Calculated properties

1. V2Ir3In [P4/mmm, No. 123]: DFT-PBEsol electronic DOS in a window of about ±0.4 eV centered on the Fermi energy 0.872 states/eV per atom, maximum zone-centre phonon frequency ω_max of the modelled cell 309.2 1/cm
2. CsKRbBiF6 [R3, No. 146]: DFT-r2SCAN electron effective mass m* 1.99 m₀
3. ordered InP0.75Sb0.25 [Pmm2, No. 25]: DFT-HSE06 enthalpy of formation -0.27 eV per atom
4. CdPb3TeSSe2 [Amm2]: SevenNet-0 (machine-learned potential) (remark: without LO-TO splitting) maximum zone-center phonon frequency (no LO-TO splitting) 136 1/cm
5. β-Nb2C: DFT-HSE06 enthalpy of formation -0.65 eV per atom [measured: Nb2C (phase not stated): formation enthalpy -45.4 kcal/mol, or -0.656 eV/atom (298 K)]
6. LiBeP [P-6m2]: DFT-PBEsol (remark: doubtful: the cell is unstable against strain in DFT) elastic stiffness constant C11 34.56 GPa, elastic stiffness constant C12 223.7 GPa, elastic stiffness constant C13 -15.08 GPa, elastic stiffness constant C33 161.2 GPa, elastic stiffness constant C44 -32.55 GPa
7. MgCd2S3 [P3m1, No. 156]: DFT-PBEsol a 4.086 Å, lattice parameter c 9.973 Å, mass density 3.977 g/cc, mean nearest-neighbor separation 2.484 Å, minimum first-shell coordination distance d_min of Cd 2.516 Å, maximum first-shell Cd–neighbour separation r_max 2.528 Å
8. Al2BPAs2 [P3m1], at 9 GPa: LDA (VWN) theoretical lowest direct band-gap energy E_dir 0.601 eV
9. ZrPt2In [Fm-3m, No. 225]: mBEEF enthalpy of formation -0.92 eV per atom
10. Au5Ge [P-1, No. 2]: DFT (LDA) electronic DOS in a window of about ±0.4 eV centered on the Fermi energy 0.337 states/eV per atom
11. KMg4Sb3 [R-3m], +1% biaxial strain in the (0001) plane: DFT-r2SCAN E(ε) − E(0) 1.661 meV/atom, average of the two in-plane principal stresses (tension taken as positive) 0.858 GPa
12. CaLi4P2 [R-3m, No. 166]: DFT-r2SCAN mean atomic volume 16.6 Å³/atom
13. Ge: r2SCAN+D3(BJ) mean atomic volume 22.6 Å³/atom [measured: volume 22.63 Å³/atom (diffraction)]
14. Cu2HgSnSeS2Te [Cm, No. 8]: DFT-HSE06 enthalpy of formation -0.35 eV per atom
15. BaScCu2Ge2 [P-3m1, No. 164]: PET-OMat-S (machine-learned potential) enthalpy of formation -0.55 eV per atom
16. CsBrF2 [R-3m, No. 166], +1.5% biaxial (0001) strain at constant perpendicular cell length: DFT-r2SCAN E(ε) − E(0) 1.184 meV/atom, average of the two in-plane principal stresses (tension taken as positive) 0.510 GPa